Calculated properties

Compound, Space group, System, Theory, Remark, Result, measured
Ag2FeCl4, Cmmm, -, r2SCAN+rVV10, -, formation energy -0.8 eV per atom, -
Y3Ga5, Fdd2, -, DFT-PBE, -, formation energy -0.6 eV per atom, -
NaCdAs, Pnma, -, DFT-HSE06, -, calculated band gap 0.2 eV, -
TlTaN2, R-3m, -, r2SCAN+rVV10, -, volume 14 Å³ per atom, -
LaPd2O6, P-31m, -, DFT-r2SCAN, -, largest atomic moment 0.15 μB; magnetisation 0.10 T; size of the spin polarisation at Fermi level 86 %; lead of parallel spins over the best other order 12 meV per magnetic atom, -
NiMnO2F2, Cmmm, -, r2SCAN+rVV10, -, largest atomic moment 2.37 μB; magnetisation 0.00 T; lead of parallel spins over the best other order -16 meV per magnetic atom, -
GdLuCu2Ge2, Pmn21, -, DFT-r2SCAN, -, calculated band gap 0.0 eV, -
YCrF6, R-3, -, DFT-r2SCAN, -, density 3.50 g/cm³; energy above competing phases 44 meV/atom; cohesive energy 5.36 eV/atom, -
Zr3Be4Te, P-6m2, -, DFT-r2SCAN, -, bulk modulus 113 GPa, -
HfSiO4, P6_422, -, DFT-PBE, -, volume 13 Å³ per atom, HfSiO4 (I41/amd): volume 10.73 Å³/atom (diffraction)
WRuB, Pnma, no spin, DFT-r2SCAN, -, shear modulus 144 GPa; Young's modulus 376 GPa, -
Mg5TeO6(TeO3)2, P1, -, r2SCAN+rVV10, -, shear modulus 34 GPa; Young's modulus 82 GPa, -
BaFeO3, Pnnm, -, r2SCAN+U, -, formation energy -2.1 eV per atom, -
As2Te3, Cc, -, rev-vdW-DF2, -, volume 30 Å³ per atom, As2Te3 (C2/m): volume 28.25 Å³/atom (diffraction)
MgV3O6, P-1, -, r2SCAN+D3, the magnetic order is undecided, largest atomic moment 1.32 μB; magnetisation 0.00 T; size of the spin polarisation at Fermi level 0.0 %; lead of parallel spins over the best other order -3 meV per magnetic atom, -
FeBr3, P6_3/mcm, -, r2SCAN+rVV10, -, net magnetic moment 0.0 μB per atom, -
CoCrI4, Pc, -, a test of r2SCAN+U+rVV10's magnetic order (no splitting calculated), -, mean altermagnetic splitting in HSE06 0.000 eV, -
GdCu2Ge2, I4/mmm, -, DFT-r2SCAN, -, density 8.45 g/cm³; energy above competing phases -68 meV/atom; cohesive energy 4.46 eV/atom; states at Fermi level 0.23 per eV per atom, -
CaIrF7, C2/m, -, DFT-PBE, -, largest atomic moment 0.82 μB; magnetisation 0.00 T; lead of parallel spins over the best other order -2 meV per magnetic atom, -
ZrMoPd6, I41/amd, -, DFT-r2SCAN, -, volume 15 Å³ per atom, -
TiPtBe2, Fm-3m, -, DFT-r2SCAN, -, bulk modulus 184 GPa, -
NaY2InS4, P2/m, -, HSEsol, -, net magnetic moment 0.0 μB per atom, -
WBeB, Pnma, -, DFT-PBE, -, shear modulus 174.5 GPa; Young's modulus 429 GPa, -
KBe2F5, P321, -, DFT-PBE, -, formation energy -3.2 eV per atom, -